Calculated properties

AlBN$_{2}$ (P2$_{1}$/c), compare: mixture by DFT-PBEsol → V$_{0}$ (PBEsol) 9.65 Å³/atom, energy of formation ΔE$_{f}$ (GGA-PBEsol) -1.239 eV/atom
barium fluoride (BaF$_{2}$) (P4/nmm), compare: structure by DFT-PBEsol → V$_{0}$ (PBEsol) 17.65 Å³/atom, energy of formation ΔE$_{f}$ (GGA-PBEsol) -3.838 eV/atom; vs expt.: BaF2 (Fm-3m): volume = 19.86 Å³/atom (diffraction), formation enthalpy = -286.9 kcal/mol (single crystal, 298 K)